DFT results

IrAg₇ (space group Fm3̄m, No. 225); LDA (VWN); D(E) averaged from about 0.2 eV below to about 0.2 eV above E_F 0.419 states/eV per atom
C₁₈H₁₀Te₂ (space group P2₁/c, No. 14); LDA; formation energy 0.12 eV/atom
Ti2RhNiAg2Al2 (space group Fmm2); PET-OMat-S (machine-learned potential); bulk modulus K 125 GPa
C₆N₄ (space group P2₁/c, No. 14); HSE06+D3; volume per atom 15.8 Å^3/atom
Cu4O3 (space group I41/amd); MACE-MPA-0 (machine-learned potential); volume per atom 12.3 Å^3/atom [measured: volume 12.09 Å³/atom (diffraction)]
FeCoNi₄ (space group C2/m, No. 12); MACE-MPA-0 (machine-learned potential); Hill-averaged shear modulus G_H 94.75 GPa; modulus of elasticity (Hill average) 245.2 GPa; Poisson's ratio (Hill) 0.294; polycrystalline P-wave velocity 6.113 km s⁻¹; shear sound speed (polycrystalline) 3.302 km s⁻¹; elastic Debye temperature θ_D 491.4 K
Ir2PtNi (space group P4/mmm); rVV10; theoretical bandgap energy 0.00 eV
InB₃P₃As (space group Cm, No. 8); PBEsol; formation energy 0.10 eV/atom
Zr₆GeP₂ (space group P6̄2m, No. 189); r²SCAN+SOC; volume per atom 19.3 Å^3/atom
C₁₄H₃₀Cl₂N₄O₈ (space group P1, No. 1), at 4 GPa; r²SCAN+D3(BJ) (remark: doubtful: the cell isn't fully relaxed); volume per atom 7.1 Å^3/atom [measured: C14H30Cl2N4O8 (P1) at ambient pressure: volume 8.63 Å³/atom (293 K, diffraction)]
SrLaPSe (space group R3m, No. 160); DD-RSH-CAM; theoretical bandgap energy 1.76 eV
Hf₂MoPt (space group P4/mmm, No. 123); BEEF-vdW; elastic Debye temperature θ_D 271.1 K
Mn₄GeC₂As (space group P6̄m2, No. 187); PET-OMat-S (machine-learned potential); formation energy -0.11 eV/atom
BaPbMnO₄ (space group I4mm, No. 107); ωB97X; theoretical bandgap energy 5.52 eV
Ti₃SSe₃Te₂ (space group P3m1, No. 156); rev-vdW-DF2; volume per atom 22.8 Å^3/atom
C₃F₃BrN₂S₃ (space group P2₁/m, No. 11); PBEsol0; theoretical bandgap energy 3.11 eV